{"formula": "tetragonal cesium potassium lead iodide CsKPb₂I₆", "sg": "P4/mmm, #123", "xc": "PBEsol", "lowest optical phonon at the zone centre (negative if imaginary) [cm⁻¹]": -47.82}
{"formula": "orthorhombic Cs₂CoSiO₄", "sg": "Cmc2₁, #36", "case": "no spin", "xc": "PBE+U", "remark": "doubtful: it includes the strain energy of another functional's geometry", "energy relative to the ferromagnetic start [meV per Co atom]": 3012}
{"formula": "wurtzite indium(III) nitride", "case": "-2.25% biaxial strain in the (0001) plane, other dimensions held", "xc": "revPBE", "theoretical band gap [eV]": 0.00, "observed": "unstrained InN (P63mc): band gap = 0.7 eV (photoluminescence)"}
{"formula": "tetragonal tin magnesium sulfide SnMgS₂", "sg": "P4mm, #99", "xc": "rev-vdW-DF2", "density [g/cm³]": 3.521, "mean distance to the nearest neighbour [Å]": 2.552, "lattice constant a [Å]": 4.908, "lattice constant c [Å]": 4.055, "mean distance from the S site to its 4 nearest neighbours [Å]": 2.634}
{"formula": "cubic barium selenate", "sg": "F-43m, #216", "case": "at 2.5 GPa", "xc": "HSE06@PBE", "theoretical smallest direct gap [eV]": 5.315}
{"formula": "In4PN3", "sg": "P-43m", "xc": "MACE-MPA-0+D3(BJ) (machine-learned potential)", "energy of formation [eV per atom]": 0.01}
{"formula": "tetragonal indium gallium aluminum phosphide In₂GaAlP₄", "sg": "I-4, #82", "case": "-1% biaxial strain in the (100) plane", "xc": "GFN1-xTB (tight binding)", "energy relative to the unstrained cell [meV/atom]": 1.442, "mean in-plane stress, positive in tension [GPa]": -0.974}
{"formula": "arsenic(III) telluride", "case": "freestanding sheet, -0.8% biaxial strain in its plane", "xc": "PBE0@PBE", "electron affinity [eV]": 3.56}
{"formula": "GeSSe", "case": "sheet", "xc": "PBE", "electron affinity [eV]": 5.72}
{"formula": "trigonal CTa₂", "sg": "P-3m1, #164", "case": "on the lattice of CV2", "xc": "MACE-MPA-0 (machine-learned potential)", "lowest optical phonon at the zone centre (negative if imaginary) [cm⁻¹]": 170.6}
{"formula": "tetragonal Ag-Co-Al compound Ag₂CoAl", "sg": "P4/mmm, #123", "xc": "PBEsol", "remark": "doubtful", "density of states within about 0.2 eV of the Fermi level [states/eV per atom]": 0.582}
{"formula": "Na2CO3", "sg": "C2/m", "xc": "r2SCAN", "mean electron mass [electron masses]": 0.61}
{"formula": "orthorhombic vanadium tantalum silicide VTaSi₂", "sg": "Pmmm, #47", "xc": "PBE", "transverse speed of sound in a polycrystal [km/s]": 3.170, "elastic Debye temperature [K]": 432.8}
{"formula": "orthorhombic calcium vanadium oxide Ca₄V₂O₇", "sg": "Cmce, #64", "xc": "PBE+U", "energy of formation [eV per atom]": -2.94}
{"formula": "orthorhombic Mn-Fe-Co-Ni compound MnFeCoNi", "sg": "Pmm2, #25", "case": "+1.6% uniaxial strain along [100]", "xc": "PBEsol", "density of states within about 0.4 eV of the Fermi level [states/eV per atom]": 1.234, "largest spin moment on one atom [μB]": 2.400, "energy relative to the unstrained cell [meV/atom]": 2.190, "uniaxial stress, positive in tension [GPa]": 4.235}
{"formula": "orthorhombic InOH", "sg": "Fddd, #70", "xc": "BLYP", "shear modulus (Hill average) [GPa]": 51.69, "Young's modulus (Hill average) [GPa]": 131.6}